{"formula": "ordered HgS₀.₂₅Te₀.₇₅", "sg": "Cm", "xc": "DFT-r2SCAN", "highest Γ-point phonon frequency of the simulation cell [cm-1]": 221.3}
{"formula": "ordered Mg₀.₅Cd₀.₂₅Zn₀.₂₅Te", "sg": "P4̄m2", "case": "under biaxial strain of +2% in the (110) plane", "xc": "LDA+U", "remark": "without LO-TO splitting", "highest Γ-point phonon frequency [cm-1]": 292}
{"formula": "wurtzite InP", "xc": "AM05", "cell volume per atom [Å^3/atom]": 25.5, "measured": "InP (F-43m): volume = 25.27 Å³/atom (diffraction)"}
{"formula": "CsLiCdO2", "sg": "P3m1", "xc": "vdW-DF-cx", "hole effective mass mh* harmonically averaged over directions [m0]": 1.258}
{"formula": "Ca-Ru-Al compound CaRuAl₂", "sg": "P4/mmm", "case": "at the lattice parameters of CaRuGa₂", "xc": "HSE12+SOC", "electronic density of states near the Fermi level (within about 0.2 eV) [states/eV per atom]": 0.266, "⟨vF⟩ [10⁵ m/s]": 6.982}
{"formula": "MgZn₂S₃ (magnesium zinc sulfide)", "sg": "P4̄m2", "xc": "PET-OMAD-S (machine-learned potential)", "cell volume per atom [Å^3/atom]": 20.3}
{"formula": "ZnSe (zinc selenide)", "case": "under biaxial strain of +1% in the (110) plane", "xc": "DFT (LDA)", "energy difference ΔE with respect to the unstrained lattice [meV atom⁻¹]": 1.514, "mean in-plane normal stress in the tension-positive convention [GPa]": 1.334}
{"formula": "SrCaSb (strontium calcium antimonide)", "sg": "I4/mmm", "case": "under 4 GPa", "xc": "DFT-r2SCAN", "remark": "without LO-TO splitting", "highest Γ-point phonon frequency [cm-1]": 233}
{"formula": "RhPdO₂ delafossite", "xc": "DFT-HSE06", "cell volume per atom [Å^3/atom]": 11.9}
{"formula": "V4S3O3", "sg": "C2", "xc": "DFT-r2SCAN", "electronic density of states near the Fermi level (within about 0.2 eV) [states/eV per atom]": 0.501, "DOS spin polarization near EF [%]": 100, "maximum local spin moment [Bohr magnetons]": 1.758}
{"formula": "Ba-Ag compound Ba₄Ag", "sg": "Pm3̄m", "xc": "DFT-HSE06", "lowest zone-center optical phonon frequency (negative if imaginary) [cm-1]": 35.66}
{"formula": "Al1 As2 B2 P1", "sg": "Imm2", "xc": "PET-MAD-S 1.6 (machine-learned potential)", "E_form [eV/atom]": -0.21}
{"formula": "Zr2TiS2Se4", "sg": "C2/m", "xc": "r2SCAN+D3(BJ)", "E_form [eV/atom]": -1.57}
{"formula": "ordered InAs₀.₂₅P₀.₇₅", "sg": "Cm", "xc": "DFT-r2SCAN", "hole effective mass mh* harmonically averaged over directions [m0]": 0.163, "highest Γ-point phonon frequency of the simulation cell [cm-1]": 322.9, "mixing enthalpy with respect to P63mc InP and P63mc InAs [meV atom⁻¹]": 4.589}
{"formula": "n = 2 Ruddlesden–Popper Sr₃Ti₂O₇", "case": "under biaxial strain of +1.6% in the (001) plane", "xc": "DFT (LDA)", "cell volume per atom [Å^3/atom]": 12.7, "measured": "unstrained Sr3Ti2O7 (I4/mmm): volume = 12.92 Å³/atom (diffraction)"}
{"formula": "Y₂In₂AlN₅ (yttrium indium aluminum nitride)", "sg": "R3̄m", "xc": "AM05", "calculated smallest direct gap [eV]": 1.660}